First-principles data

At the r²SCAN+D3(BJ) level, CaMg2NBi (No. 123) shows an atomic volume of 19 Å3/atom.

At the r²SCAN+rVV10 level, MnC2N2S2 (No. 2) shows an atomic volume of 17 Å3/atom. Experimentally, MnC2N2S2 (C2/m) has a volume of 18.02 Å³/atom (2 K, diffraction).

According to DFT-r2SCAN, Sr2CaPt3Si6 (C2/m) has an atomic volume of 20 Å3/atom.

At the DFT-HSE06 level, Au5Ni (No. 123) shows an atomic volume of 16 Å3/atom.

At the DFT-r2SCAN level, InCu2Sn4 (No. 166) (under biaxial strain of +1% in the (11-20) plane) shows an atomic volume of 23 Å3/atom.

At the DFT-r2SCAN level, CaMgAu2 (No. 123) shows an atomic volume of 21 Å3/atom.

According to DFT-PBEsol, SrSnSSe (Pmm2) has an atomic volume of 27 Å3/atom.

According to DFT-r2SCAN, Al2Ga2P2AsSb (No. 25) has an atomic volume of 23 Å3/atom.

At the DFT (LDA) level, B5N2P2As (No. 160) shows an atomic volume of 9 Å3/atom.

At the DFT-PBEsol level, Ga5PAsSb3 (No. 160) (uniaxial strain ε = +1.5% along [11-20]) shows an atomic volume of 26 Å3/atom.

According to DFT-PBEsol, YNi3Mn2 (No. 191) has an atomic volume of 14 Å3/atom.

At the SG4 level, AuGaS2 (No. 166) shows an atomic volume of 20 Å3/atom.

At the DFT-PBEsol level, VNi2Al (No. 225) shows an atomic volume of 12 Å3/atom.

According to PET-MAD-S 1.6+D3(BJ) (machine-learned potential), In6PSb5 (No. 21) has an atomic volume of 33 Å3/atom.

At the TM level, NaSc2BiO6 (R3) shows an atomic volume of 13 Å3/atom.

According to MACE-MPA-0 (machine-learned potential), ilmenite TiFeO3 has an atomic volume of 11 Å3/atom. Experimentally, it has a volume of 10.53 Å³/atom (diffraction).

At the DFT-r2SCAN level, AgCuHgSiS4 (No. 82) shows an atomic volume of 21 Å3/atom.

At the optB88-vdW level, TiIrGe (No. 187) (uniaxial strain ε = +0.75% along [0001]) shows an atomic volume of 15 Å3/atom.

At the HISS level, Zr3Pt4Sb4 (No. 121) shows an atomic volume of 23 Å3/atom.

At the DFT-PBEsol level, SrCaMgAs2 (No. 36) shows an atomic volume of 26 Å3/atom.

According to DFT-r2SCAN, Na2Mg2PSb (P4mm) has an atomic volume of 24 Å3/atom.

According to DFT-PBEsol, La2PdZnO6 (No. 148) has an atomic volume of 12 Å3/atom.

According to DFT-PBEsol, PdTe5 (No. 2) has an atomic volume of 28 Å3/atom.

According to DFT-r2SCAN, LaCoAl5 (P4/mmm) (at 4.5 GPa) has an atomic volume of 18 Å3/atom.

At the DFT-PBEsol level, Ruddlesden-Popper Sr2TiO4 (I4/mmm) (+1.5% biaxial strain in the (110) plane) shows an atomic volume of 14 Å3/atom. As measured, unstrained Sr2TiO4 (I4/mmm) has a volume of 13.58 Å³/atom (diffraction).

At the PET-OMat-S (machine-learned potential) level, KNaMg2Bi2 (No. 99) shows an atomic volume of 33 Å3/atom.

According to r²SCAN+SOC, Ta2WN3 (P-62c) has an atomic volume of 11 Å3/atom.

At the DFT-r2SCAN level, SrMgAu2 (No. 123) shows an atomic volume of 23 Å3/atom.

According to PET-OMAD-S (machine-learned potential), AuAgSe4 (No. 13) has an atomic volume of 22 Å3/atom.

According to EAM (force field), TaMo5 (No. 12) has an atomic volume of 16 Å3/atom.

According to DFT-PBEsol, Hf2V3Cu (No. 166) has an atomic volume of 15 Å3/atom.

At the DFT-r2SCAN level, RbHgInF6 (No. 149) shows an atomic volume of 20 Å3/atom.